Computed values

Within r2SCAN meta-GGA, intermetallic Pd3Ni3Cd2 [#47] is found to have a longitudinal acoustic velocity (polycrystalline average) of 4.569 km/s, a transverse sound velocity vt of the polycrystalline aggregate of 2.178 km/s and an elastic-constant Debye temperature TD of 300.0 K.

intermetallic YAgCuPb [#216] was studied in WC, where its DOS within ~0.2 eV of EF equals 0.327 states/eV per atom, its mean Fermi speed equals 8.614 10⁵ m/s, its VRH shear modulus G equals 22.99 GPa, its aggregate Young's modulus Y (VRH) equals 63.43 GPa, its C11 equals 99.32 GPa and its C12 equals 82.04 GPa.

intermetallic Pt3Ga2 [#164] was studied in PET-MAD-S 1.6 (machine-learned potential) (remark: doubtful: this method may have relaxed the cell to another structure than the given one), where its formation energy per atom equals -0.56 eV atom⁻¹.

InSbF6 [R-3] was studied in SevenNet-l3i5 (machine-learned potential) (remark: without LO-TO splitting), where its highest phonon wavenumber at q = 0 (without LO–TO splitting) equals 609 cm⁻¹.

Within MS-PBEl, caesium tetrafluoroargentate(III) [#123] is found to have a DOS within ~0.2 eV of EF of 0.199 states/eV per atom.

NaIBr [#8] was studied in HISS, where its calculated smallest direct gap equals 1.964 eV.

intermetallic Zr2CrAg [#123] ((001) plane strained biaxially by -2%) was studied in r2SCAN meta-GGA, where its volume equals 18.4 Å^3/atom.

C8H20Cu2I2N4S4 [#2] ((010) plane strained biaxially by +0.75%) was studied in PET-OMAD-S+D3(BJ) (machine-learned potential), where its volume equals 11.3 Å^3/atom. As measured, unstrained C8H20Cu2I2N4S4 (P-1) has a volume of 12.75 Å³/atom (296 K, diffraction).

Within DFT (PBEsol), VNiBi [P63/mmc] (remark: not the ground state) is found to have a bulk modulus K of 134 GPa.

La3Pt2N3P2 [I4/mmm] (on the lattice of La3Ni2N3P2) was studied in r2SCAN meta-GGA, where its DOS within ~0.2 eV of EF equals 0.309 states/eV per atom.

Within HSE06 hybrid DFT, CdIn4P4S [#160] is found to have a formation energy per atom of -0.40 eV atom⁻¹.

Sc4PtNi2Ga [R-3m] was studied in HSE06 hybrid DFT, where its C33 equals 182.2 GPa, its C44 equals 44.15 GPa, its Poisson's ratio νH in the Hill approximation equals 0.316, its longitudinal acoustic velocity (polycrystalline average) equals 5.076 km/s, its transverse sound velocity vt of the polycrystalline aggregate equals 2.633 km/s and its elastic-constant Debye temperature TD equals 340.6 K.